AlIrRuTi in P4mm, no. 99 (+2.4% biaxial strain in the (110) plane) was studied in DFT (PBEsol) (remark: without LO-TO splitting), where its top optical phonon equals 384 cm⁻¹.
O3-NaO₂Sc was studied in DFT (PBEsol) (remark: without LO-TO splitting), where its top optical phonon equals 528 cm⁻¹.
Within PET-OMat-S (machine-learned potential), a 2D sheet of C (+1.6% biaxial strain in its plane) (remark: without LO-TO splitting) is found to have a top optical phonon of 1460 cm⁻¹.
Within DFT (PBEsol), O₄SiTi in Cmmm, no. 65 (+4.5% uniaxial strain along [001]) (remark: without LO-TO splitting) is found to have a top optical phonon of 839 cm⁻¹.
MgO₂Zn in R3̄m, no. 166 (-0.75% biaxial strain in the (0001) plane) was studied in rigid-ion Morse (force field) (remark: without LO-TO splitting), where its top optical phonon equals 714 cm⁻¹.
Ru₃W in Pmmm, no. 47 was studied in PET-OMat-S (machine-learned potential) (remark: without LO-TO splitting), where its top optical phonon equals 197 cm⁻¹.
GeMg₂O₆Si in Cc, no. 9 was studied in SevenNet-0 (machine-learned potential) (remark: without LO-TO splitting), where its top optical phonon equals 990 cm⁻¹.
Within GFN1-xTB (tight binding), wurtzite AlAs (on the lattice of GaAs) (remark: without LO-TO splitting) is found to have a top optical phonon of 294 cm⁻¹. Experimentally, unstrained AlAs (zinc blende, F-43m) has a highest zone-centre phonon of 363 cm⁻¹ (Raman).
A 2D sheet of FeH₂O₂ (+0.5% biaxial strain in its plane) was studied in DFT (r2SCAN) (remark: without LO-TO splitting), where its top optical phonon equals 3851 cm⁻¹.
Within WC, MoW in Cmmm, no. 65 (-2.4% biaxial strain in the (001) plane) (remark: without LO-TO splitting) is found to have a top optical phonon of 256 cm⁻¹.
Within PET-MAD-S 1.6 (machine-learned potential), Se₆Sn₅Zn in R3, no. 146 (remark: without LO-TO splitting) is found to have a top optical phonon of 164 cm⁻¹.
Within GFN1-xTB (tight binding), AsGa₅P₃Sb in Cm, no. 8 (remark: without LO-TO splitting) is found to have a top optical phonon of 329 cm⁻¹.
Within DFT (LDA), a 2D sheet of HfSe₂ (remark: without LO-TO splitting) is found to have a top optical phonon of 228 cm⁻¹.
Within DFT (PBEsol), L12 Ni3Ge in Pm-3m (at 6 GPa) (remark: without LO-TO splitting) is found to have a top optical phonon of 315 cm⁻¹.
Al2SeS in P-3m1 (on the lattice of Ga2SeS) was studied in PET-OMAD-S+D3(BJ) (machine-learned potential) (remark: without LO-TO splitting), where its top optical phonon equals 478 cm⁻¹.
A 2D sheet of MoSSe was studied in PET-OMAD-S (machine-learned potential) (remark: without LO-TO splitting), where its top optical phonon equals 429 cm⁻¹.
LaNaO₆Pb₂ in P4/mmm, no. 123 was studied in MACE-MPA-0 (machine-learned potential) (remark: without LO-TO splitting), where its top optical phonon equals 600 cm⁻¹.
Within DFT (PBEsol), HgS₂Zn in P6₃mc, no. 186 (remark: without LO-TO splitting) is found to have a top optical phonon of 331 cm⁻¹.
Within DFT (PBEsol), Mg₂PdZn in P4/mmm, no. 123 (-1% uniaxial strain along [110]) (remark: without LO-TO splitting) is found to have a top optical phonon of 296 cm⁻¹.
Within DFT (PBEsol), AuPt in P6̄m2, no. 187 (+1.5% biaxial strain in the (0001) plane) (remark: without LO-TO splitting) is found to have a top optical phonon of 169 cm⁻¹.
Mg₃O₄Zn in Cmmm, no. 65 was studied in rigid-ion Morse (force field) (remark: without LO-TO splitting), where its top optical phonon equals 704 cm⁻¹.
Within CHGNet 0.3.0 (machine-learned potential), a 2D sheet of InTe (on the lattice of InSe) (remark: without LO-TO splitting) is found to have a top optical phonon of 148 cm⁻¹.
Au₂SnTe₃ in Imm2, no. 44 was studied in PET-MAD-S 1.6 (machine-learned potential) (remark: without LO-TO splitting), where its top optical phonon equals 171 cm⁻¹.
Within PET-MAD-S 1.6 (machine-learned potential), a 2D sheet of NbSe₂ (+1% biaxial strain in its plane) (remark: without LO-TO splitting) is found to have a top optical phonon of 274 cm⁻¹.